Calculations on NbWMo [Fmm2] with PBEsol yield an average volume per atom of 16.1 Å³ per atom.

With PBE, we obtain for La3ZnO4 [P-43m] an average volume per atom of 22.6 Å³ per atom.

Calculations on B1 MgO with PET-OMat-S (machine-learned potential) yield an average volume per atom of 9.6 Å³ per atom. As measured, it has a volume of 9.34 Å³/atom (diffraction).

Calculations on tetragonal ordered Mo$_{0.25}$W$_{0.75}$Se$_{3}$ [P4, #75] with GFN1-xTB (tight binding) yield an average volume per atom of 26.1 Å³ per atom.

With SevenNet-l3i5 (machine-learned potential), we obtain for orthorhombic AlRu$_{3}$ [Immm, #71] (remark: doubtful: it relaxed to a cell whose proportions differ from the given one's by over 8%) an average volume per atom of 13.8 Å³ per atom.

With r2SCAN, we obtain for monoclinic NbLiO$_{3}$ [C2/c, #15] an average volume per atom of 12.0 Å³ per atom. In experiments on NbLiO3 (R3c), the volume is 10.62 Å³/atom (293 K, diffraction).

Calculations on hawleyite (CdS) with r2SCAN yield an average volume per atom of 25.5 Å³ per atom. As measured, CdS (F-43m) has a volume of 24.81 Å³/atom (diffraction).

Calculations on rhombohedral GeTe with PET-MAD-S 1.6 (machine-learned potential) yield an average volume per atom of 27.9 Å³ per atom. When GeTe (Fm-3m) is measured, the volume is 27.27 Å³/atom (diffraction).

Calculations on monoclinic Pt$_{3}$S$_{2}$Se$_{4}$ [C2/m, #12] with PET-OMAD-S+D3(BJ) (machine-learned potential) yield an average volume per atom of 17.9 Å³ per atom.

Calculations on tetragonal SiS$_{2}$ with PBE yield an average volume per atom of 23.2 Å³ per atom. In the lab, it shows a volume of 21.34 Å³/atom (diffraction).

Calculations on rhombohedral Al$_{2}$GaInO$_{6}$ [R3, #146] with PBEsol yield an average volume per atom of 9.8 Å³ per atom.

Calculations on tetragonal CoFe$_{4}$ [I4/m, #87] with MEAM (force field) yield an average volume per atom of 11.7 Å³ per atom.

Calculations on MgCdZn2Sn2O8 [C2/m] with SevenNet-l3i5 (machine-learned potential) yield an average volume per atom of 12.6 Å³ per atom.

With MACE-MPA-0 (machine-learned potential), we obtain for monoclinic Ni$_{2}$Co$_{2}$Fe [C2/m, #12] an average volume per atom of 11.1 Å³ per atom.

With PBE+D4, we obtain for SrCl2 [P-62m] (remark: doubtful: the cell isn't fully relaxed) an average volume per atom of 25.8 Å³ per atom. Experimentally, SrCl2 (Fm-3m) has a volume of 28.30 Å³/atom (diffraction).

With Stillinger-Weber (force field), we obtain for Zn5S3Se2 [R3m] an average volume per atom of 21.1 Å³ per atom.

With MEAM (force field), we obtain for fcc Ir [Fm$\bar{3}$m, #225] an average volume per atom of 14.2 Å³ per atom. In experiments on Ir (Fm-3m), the volume is 14.15 Å³/atom (diffraction).

With PBEsol, we obtain for MnFe2Ni9 [P-3m1] an average volume per atom of 10.7 Å³ per atom.

With PBE, we obtain for orthorhombic AgNiY$_{2}$Mg [Cmmm, #65] an average volume per atom of 22.5 Å³ per atom.

Calculations on orthorhombic HgMg$_{2}$CdSTe$_{3}$ [Pmm2, #25] with PBE yield an average volume per atom of 32.6 Å³ per atom.

Calculations on orthorhombic HfWO$_{4}$ [Pmmm, #47] with PET-MAD-S 1.6 (machine-learned potential) yield an average volume per atom of 11.9 Å³ per atom.

With PBE, we obtain for quartz-type GeO$_{2}$ an average volume per atom of 14.4 Å³ per atom. As measured, GeO2 (P3221) has a volume of 13.54 Å³/atom (298 K, diffraction).

Calculations on As4P3I3 [Cm] with PBE+D3(BJ) yield an average volume per atom of 26.3 Å³ per atom.

With PBE, we obtain for orthorhombic WGeSi [Fmm2, #42] an average volume per atom of 14.6 Å³ per atom.